We ran Stillinger-Weber (force field) on HgCdTe2 (P63mc) and found that its single-crystal elastic constant C44 is 15.42 GPa, its ν_H is 0.323, its polycrystalline P-wave velocity is 3.059 km/s, its polycrystalline transverse sound velocity is 1.566 km/s and its elastic-constant Debye temperature T_D is 161.4 K.
When TiAl3 (I4/mmm) is measured, the C44 is 92 GPa (tetragonal, single crystal), the Poisson's ratio is 0.16 (single crystal) and the Debye temperature is 681 K (single crystal, 295 K, from elastic constants, ultrasonic velocities). When D022 TiAl3 is calculated with CHGNet 0.3.0 (machine-learned potential), the single-crystal elastic constant C44 is 29.73 GPa, the ν_H is 0.375, the polycrystalline P-wave velocity is 5.869 km/s, the polycrystalline transverse sound velocity is 2.624 km/s and the elastic-constant Debye temperature T_D is 350.0 K.
When Ge1 S3 Tl1 (P-31m, #162) is calculated with rev-vdW-DF2, the single-crystal elastic constant C44 is 6.32 GPa and the ν_H is 0.296.
We ran PET-OMat-S (machine-learned potential) on Ag1 Pd2 Sn1 (P4/mmm, #123) (cell parameters taken from Pd2CuSn) and found that its single-crystal elastic constant C44 is 83.00 GPa, its ν_H is 0.363, its polycrystalline P-wave velocity is 4.787 km/s, its polycrystalline transverse sound velocity is 2.217 km/s and its elastic-constant Debye temperature T_D is 296.4 K.
We ran PET-MAD-S 1.6+D3(BJ) (machine-learned potential) on Cd1 Hg2 Mg1 Te4 (R3m, #160) and found that its single-crystal elastic constant C44 is 8.55 GPa, its ν_H is 0.384, its polycrystalline P-wave velocity is 2.902 km/s, its polycrystalline transverse sound velocity is 1.260 km/s and its elastic-constant Debye temperature T_D is 130.3 K.
When Cu1 Rh1 Sc2 (Fm-3m, #225) is calculated with HISS, the single-crystal elastic constant C44 is 43.74 GPa, the ν_H is 0.344, the polycrystalline P-wave velocity is 5.293 km/s, the polycrystalline transverse sound velocity is 2.579 km/s and the elastic-constant Debye temperature T_D is 336.3 K.
We ran SevenNet-l3i5 (machine-learned potential) on NaBe4As3 (R-3m) and found that its single-crystal elastic constant C44 is 12.75 GPa, its ν_H is 0.353, its polycrystalline P-wave velocity is 5.036 km/s, its polycrystalline transverse sound velocity is 2.400 km/s and its elastic-constant Debye temperature T_D is 316.9 K.
We ran GGA-PBEsol on Mo3 V1 (Fm-3m, #225) and found that its single-crystal elastic constant C44 is 92.81 GPa, its ν_H is 0.311, its polycrystalline P-wave velocity is 6.563 km/s, its polycrystalline transverse sound velocity is 3.438 km/s and its elastic-constant Debye temperature T_D is 467.3 K.
We ran PET-OMat-S (machine-learned potential) on Co1 Rh4 Zr5 (P4/mmm, #123) and found that its single-crystal elastic constant C44 is 36.22 GPa and its ν_H is 0.429.
When Cd2 P2 Sr1 (P-3m1, #164) is calculated with MACE-MPA-0 (machine-learned potential), the single-crystal elastic constant C44 is 27.32 GPa, the ν_H is 0.280, the polycrystalline P-wave velocity is 4.331 km/s, the polycrystalline transverse sound velocity is 2.395 km/s and the elastic-constant Debye temperature T_D is 274.1 K.
When I1 K1 Ni2 O6 (R3, #146) is calculated with PET-OMat-S (machine-learned potential) (remark: not the ground state), the single-crystal elastic constant C44 is 37.73 GPa, the ν_H is 0.314, the polycrystalline P-wave velocity is 5.606 km/s, the polycrystalline transverse sound velocity is 2.918 km/s and the elastic-constant Debye temperature T_D is 418.2 K.
When Fe1 In3 Ir4 (P4/mmm, #123) is calculated with MACE-MPA-0 (machine-learned potential), the single-crystal elastic constant C44 is 81.28 GPa, the ν_H is 0.379, the polycrystalline P-wave velocity is 4.184 km/s, the polycrystalline transverse sound velocity is 1.848 km/s and the elastic-constant Debye temperature T_D is 244.7 K.